DFT results

[SevenNet-0 (machine-learned potential)] La2MnCo3P4 (space group P-4m2) (remark: without LO-TO splitting): top optical phonon = 311 cm⁻¹
[r²SCAN] Tl4MoS4 (space group P-43m) (remark: doubtful): lowest optical phonon at the zone centre (negative if imaginary) = 15.75 cm⁻¹
[r²SCAN+D3(BJ)] C6H4BBrO2 (space group C2/c), -0.75% biaxial strain in the (001) plane: mean electron mass = 1.55 electron masses
[PBEsol] titanium monoboride (space group I41/amd): volume = 10.4 Å³ per atom [measured: TiB (Pnma): volume = 10.67 Å³/atom (diffraction)]